Computed values

Co2SnGe2 (space group P-3m1) / r²SCAN / density of electronic states g(E) within roughly 0.2 eV on either side of the Fermi level: 0.500 states/eV per atom
ordered Cu₃Al₀.₅Ga₀.₅ (space group P6̄m2, #187) / PET-MAD-S 1.6 (machine-learned potential) / formation energy from the elements: -0.16 eV atom⁻¹
RbMgBiCl6 (space group P312) / PBEsol (remark: doubtful) / hole effective mass (harmonic mean over directions): 8.082 m_0
hexagonal-diamond Ge, shear strain of +1.5% between the [0001] and [112̄0] directions / r²SCAN (remark: without LO-TO splitting) / ω_max(Γ): 295 cm^-1; vs lab value: unstrained Ge (4-layer polytype, P63/mmc): highest zone-centre phonon 299 cm⁻¹ (powder, Raman)
RhAg₄ (space group I4/m, #87), under uniaxial strain of +2.4% in the [001] direction / PET-OMat-S (machine-learned potential) / mean atomic volume: 17.0 Å^3/atom
ordered MoSi₀.₇₅Ge₀.₂₅ (space group C2/m, #12) / PBEsol (remark: doubtful: it relaxed to a cell whose proportions differ from the given one's by over 8%) / Debye temperature derived from elastic moduli: 447.1 K
In2Al2SbAs3 (space group P-4m2) / PBEsol+D3(BJ)-ATM / mean atomic volume: 26.0 Å^3/atom
δ-GaSe (space group P63mc), +1% uniaxial strain along [1-100] / r2SCAN+D3(BJ) / mean atomic volume: 24.7 Å^3/atom; vs lab value: unstrained GaSe (P63mc): volume 24.41 Å³/atom (diffraction)
CaVB₄ (space group P6/mmm, #191) / PBEsol / frequency of the lowest Γ-point optical mode (negative values denote imaginary frequencies): 227.2 cm^-1 / basal-plane ρ_e-ph at room temperature: 15.68 μΩ-cm / phonon-limited electrical resistivity ρ_c at room temperature: 39.36 μΩ-cm / electron-phonon coupling constant λ: 0.375 / electron mean free path (EMFP) at room temperature: 6.952 nm
KInS2 (space group I-4m2) / PET-OMat-S+D3(BJ) (machine-learned potential) (remark: without LO-TO splitting) / ω_max(Γ): 298 cm^-1
NbRh (space group Cmmm, #65) / optB88-vdW / density of electronic states g(E) within roughly 0.2 eV on either side of the Fermi level: 0.913 states/eV per atom / mean Fermi speed: 3.984 10⁵ m/s
ScSbS₂F₂ (space group Pmn2₁, #31) / rVV10 (remark: doubtful) / hole effective mass (harmonic mean over directions): 1.023 m_0
MgZr₃P (space group Pm3̄m, #221) / LDA / formation energy from the elements: -0.35 eV atom⁻¹
MnFeCo2Ni8 (space group Fmm2) / r²SCAN / formation energy from the elements: -0.06 eV atom⁻¹
t-LaNbO₄ / MACE-MPA-0 (machine-learned potential) / mean atomic volume: 14.5 Å^3/atom; vs lab value: LaNbO4 (C2/c): volume 13.95 Å³/atom (diffraction)
AlB2-type TaB₂ / HSEsol / mean atomic volume: 8.9 Å^3/atom; vs lab value: volume 8.93 Å³/atom (diffraction)
TiPt₂ (space group I4/mmm, #139) / LDA (VWN) / density of electronic states g(E) within roughly 0.2 eV on either side of the Fermi level: 0.759 states/eV per atom / mean Fermi speed: 2.901 10⁵ m/s
TaW₅Li₄ (space group Cmmm, #65) / PBEsol / mean atomic volume: 15.7 Å^3/atom
Cs₂MgSnTe₄ (space group I4̄2m, #121) / rMS-RPBEl / hole effective mass (harmonic mean over directions): 0.742 m_0
TiW₃ (space group P4/mmm, #123) / LDA / mean atomic volume: 15.1 Å^3/atom
La₂FeZnO₆ (space group R3̄, #148) / PBEsol+SOC / net magnetization: 0.20 Bohr magnetons per atom
PtNiAl₂ (space group I4̄m2, #119) / optB86b-vdW / density of electronic states g(E) within roughly 0.2 eV on either side of the Fermi level: 0.245 states/eV per atom / mean Fermi speed: 7.571 10⁵ m/s / isotropically averaged Drude plasma energy: 5.481 eV / intraband plasma frequency ω_p (E ∥ ab): 6.082 eV / intraband plasma frequency ω_p (E ∥ c): 4.020 eV / orientationally averaged ρλ figure of merit: 13.70 10⁻¹⁶ Ω m²
Rb2TeO4 (space group I4/mmm) / PBEsol / electron band mass: 0.67 m_0
BeMn3Se4 (space group Cm) / HSE06 / net magnetization: 0.00 Bohr magnetons per atom
W₄Pd (space group Fmmm, #69) / PBEsol / mean atomic volume: 15.4 Å^3/atom
AuSbSe2 (space group R-3m) / LDA / density of electronic states g(E) within roughly 0.2 eV on either side of the Fermi level: 0.329 states/eV per atom / mean Fermi speed: 8.274 10⁵ m/s
RbMgAuSe₂ (space group P2/c, #13) / optB86b-vdW / formation energy from the elements: -0.97 eV atom⁻¹
NbW₄Mo (space group P1̄, #2) / PBEsol / mean atomic volume: 15.9 Å^3/atom
AgLa₂C₃O₉F (space group P6̄m2, #187) / EV93 / mean clamped-ion dielectric constant: 3.346 / zero-frequency electronic refractive index (directional average): 1.829 / Δn (n_e − n_o): -0.210
NbV3Fe4Sb4 (space group P-43m) / PET-OMat-S (machine-learned potential) / arithmetic mean of the Voigt and Reuss shear moduli: 63.90 GPa / Hill-averaged Young's modulus: 165.6 GPa / highest Γ-point phonon frequency of the simulation cell: 335.1 cm^-1 / enthalpy of mixing ΔH_mix from the F4̄3m end members NbFeSb and VFeSb: 8.494 meV per atom / polycrystalline Poisson's ratio ν (Hill average): 0.296 / polycrystalline longitudinal sound velocity: 5.263 km s⁻¹
Ca3Cd2Cu2As4 (space group P-3m1), -1.5% biaxial strain in the (11-20) plane / PET-MAD-S 1.6+D3(BJ) (machine-learned potential) / mean atomic volume: 20.7 Å^3/atom
Ca2Au4ZnGaIn2 (space group C222), on the lattice of Ba2Au4ZnGaIn2 / MACE-MPA-0 (machine-learned potential) (remark: without LO-TO splitting) / ω_max(Γ): 138 cm^-1